Simulation summary

## molybdenum (Mo), +1.2% [001] uniaxial strain
r2SCAN results
density of states N(E) averaged over approximately EF ± 0.2 eV: 0.572 states/eV per atom
Fermi-surface average of vF: 8.317 10⁵ m/s
strain energy: 3.009 meV per atom
uniaxial stress (+ tensile, − compressive): 5.034 GPa

## FeCo3Ni3 in Cm, no. 8
HSE06 results
remark: doubtful: it includes the strain energy of another functional's geometry
formation energy per atom: -0.11 eV per atom

## Ga2AlAs3 in Cm, no. 8
HSE06 results
volume per atom: 22.9 Å^3/atom

## Rb2LiMnH6 in P-3m1
PET-OMat-S (machine-learned potential) results
modulus of rigidity (Hill average): 8.15 GPa
aggregate Young's modulus Y (VRH): 20.63 GPa
C11: 41.49 GPa
C12: 10.51 GPa
C13: -2.64 GPa
C33: 40.41 GPa

## MnPt2Ga in Fm-3m, no. 225
r2SCAN results
volume per atom: 14.8 Å^3/atom

## GaAl2P3 in P3m1, no. 156
WC results
computed band gap Eg: 1.43 eV

## Y4PdPtAl2 in Pmm2, no. 25
PBEsol+DMFT results
max. long-lived d moment (PM state): 0.008 Bohr magnetons
maximum equal-time d-shell moment: 0.746 Bohr magnetons
mass enhancement m*/m: 1.001

## TaMoPt8 in Cmmm
PET-OMAD-S (machine-learned potential) results
bulk modulus: 264 GPa

## Ti2Pd3NiGe3 in Amm2, no. 38, -1.5% (001) biaxial strain
r2SCAN results
volume per atom: 14.9 Å^3/atom

## V3C in Pnma, no. 62
r2SCAN results
volume per atom: 10.9 Å^3/atom

## Ga2STe2 in Imm2, no. 44, +1.5% (100) biaxial strain
DSH results
computed smallest valence-to-conduction band gap at the same k-point: 2.683 eV

## Tl4MnSnF12 in R-3m, no. 166
MACE-MPA-0 (machine-learned potential) results
lowest Γ-point phonon frequency excluding acoustic modes (imaginary reported as negative): -39.01 cm-1

## BaMgC2N4 in R-3m, no. 166
WC results
electron effective mass: 0.69 m_0

## Al6AsP5 in Cm, no. 8
r2SCAN results
remark: doubtful
electron effective mass: 0.32 m_0

## Sn5S7 in P-3m1, no. 164
mBEEF results
remark: doubtful: it includes the strain energy of another functional's geometry
formation energy per atom: -0.31 eV per atom

## Rb2GeSb2 in Ibam, no. 72
BEEF-vdW results
volume per atom: 42.8 Å^3/atom

## C6H7FO3 in P1, no. 1
rVV10 results
volume per atom: 8.1 Å^3/atom
lab value: volume 8.39 Å³/atom (150 K, diffraction)

## ordered V3Te0.5Se0.5 in P-3, no. 147
MACE-MPA-0 (machine-learned potential) results
vt (polycrystal): 2.621 km s⁻¹
Debye temperature (elastic): 364.1 K

## silicon carbide (SiC) in P3m1, no. 156, -1% (11-20) biaxial strain
r2SCAN50 results
computed band gap Eg: 5.11 eV
lab value: unstrained SiC (6H, P63mc): band gap 3.03 eV (300 K)

## Cu3Sn2Sb in P4/mmm
PET-OMAD-S (machine-learned potential) results
formation energy per atom: 0.22 eV per atom

## Sr2MoO5 in C2, no. 5
HSE06 results
mass density: 4.181 g/cm³
average distance from each atom to its closest neighbor: 1.986 Å
cell length a: 10.76 Å
lattice parameter b: 4.705 Å
c-axis length: 6.595 Å
β (conventional cell): 123.4 °

## kesterite-type Cu2ZnGeTe4
rSCAN results
remark: doubtful: the gap is so narrow that the bands may be crossed or inverted
computed smallest valence-to-conduction band gap at the same k-point: 0.175 eV

## AgCo3Al4 in P4/mmm, no. 123
PBEsol results
formation energy per atom: -0.49 eV per atom

## ordered NbS1.5Te0.5, two-dimensional crystal, uniaxial strain of +1.6% parallel to the shortest primitive vector, no Poisson relaxation
r2SCAN results
remark: doubtful
work function φ: 5.95 eV